DFT results

[PBE+D3(BJ)] In2PBr (R3m, no. 160): volume = 32 Å³ per atom
[PBEsol] ScYAl2N4 (P-42m, no. 111) (remark: without LO-TO splitting): top optical phonon = 648 cm⁻¹
[r²SCAN] Nb2TaCN2 (P3m1, no. 156): density of states within about 0.2 eV of the Fermi level = 0.383 states/eV per atom
[PBE] BaC8 (Fddd): volume = 12 Å³ per atom
[PBE] PdHfO3 (R-3, no. 148), using the NiHfO3 cell parameters: density of states within about 0.2 eV of the Fermi level = 0.898 states/eV per atom
[MACE-MPA-0+D3(BJ) (machine-learned potential)] Cu2ZnO4 (I41/amd, no. 141): volume = 11 Å³ per atom
[BLYP] MnCoS (P-43m): density of states within about 0.4 eV of the Fermi level = 0.768 states/eV per atom, spin polarisation near the Fermi level = 34.57 %, largest spin moment on one atom = 3.578 μB
[r²SCAN] PbZrO3 (lead zirconium oxide) (Amm2, no. 38), +2% axial strain in the [010] direction: hole mass (harmonic mean over directions) = 0.607 m_e, energy relative to the unstrained cell = 3.283 meV/atom, uniaxial stress, positive in tension = 3.754 GPa
[PBE] PbAl2ZrO6 (P4/mmm, no. 123), at a pressure of 4 GPa: volume = 10 Å³ per atom
[PBEsol] ScPb2TaO6 (Amm2, no. 38) (remark: without LO-TO splitting): top optical phonon = 742 cm⁻¹ [experimental value: ScPb2TaO6 (Fm-3m): highest zone-centre phonon = 823 cm⁻¹ (single crystal, Raman scattering)]
[r²SCAN] NaAuC2N2 (R-3), +0.5% biaxial strain in the (0001) plane (remark: doubtful): hole mass (harmonic mean over directions) = 0.441 m_e
[HSE06] marcasite FeS2 (Pnnm), +2% biaxial strain in the (001) plane: theoretical smallest direct gap = 2.677 eV